Computed values

GGA-PBE predicts that hexagonal MoHfN₂ (P6̄m2) has a density of 11.54 g/cm³, a mean distance to the nearest neighbour of 2.202 Å, a lattice constant a of 3.006 Å, a lattice constant c of 5.563 Å and a mean distance from the Mo site to its 6 nearest neighbours of 2.180 Å.
GGA-PBE predicts that tetragonal AgV₂O₄ (I4₁/amd) (alternating spin-up and spin-down (110) planes) has a density of 5.541 g/cm³ and a mean distance to the nearest neighbour of 2.011 Å.
GGA-PBE predicts that fcc Ir has a density of 22.02 g/cm³, a mean distance to the nearest neighbour of 2.737 Å, a lattice constant a of 3.870 Å and a mean distance from the Ir site to its 12 nearest neighbours of 2.737 Å. In the lab, it shows a density of 22420 kg/m³, or 22.42 g/cm³ (fcc, 290 K) and a = 3.839 Å.
PBE+D3(BJ) gives trigonal Mo₄S₃Se₅ (P3m1) (ordering with P3m1 symmetry, 25% of pairs unlike) a density of 6.452 g/cm³, a mean distance to the nearest neighbour of 2.475 Å, a lattice constant a of 3.227 Å and a lattice constant c of 24.96 Å.
GGA-PBEsol predicts that orthorhombic Fe₂AsSb (Amm2) has a density of 8.540 g/cm³, a mean distance to the nearest neighbour of 2.417 Å, a lattice constant a of 4.975 Å, a lattice constant b of 11.34 Å, a lattice constant c of 6.375 Å and a mean distance from the Fe site to its first shell of neighbours of 2.525 Å.
GGA-PBEsol gives orthorhombic NiFeB₂ (Pmc2₁) a density of 7.376 g/cm³, a mean distance to the nearest neighbour of 1.948 Å, a lattice constant a of 3.038 Å, a lattice constant b of 3.899 Å, a lattice constant c of 5.176 Å and a mean distance from the Ni site to its 7 nearest neighbours of 2.111 Å.
GGA-PBEsol predicts that rhombohedral Fe₂BiScO₆ (R3) has a density of 6.735 g/cm³, a mean distance to the nearest neighbour of 1.996 Å, a lattice constant a of 5.353 Å, a lattice constant c of 13.76 Å and a mean distance from the Sc site to its 6 nearest neighbours of 2.133 Å.
GGA-PBEsol predicts that monoclinic GaScY₆N₈ (P2/m) has a density of 5.914 g/cm³, a mean distance to the nearest neighbour of 2.336 Å, a lattice constant a of 5.865 Å, a lattice constant b of 3.348 Å, a lattice constant c of 11.02 Å and a β of the conventional cell of 99.39 °.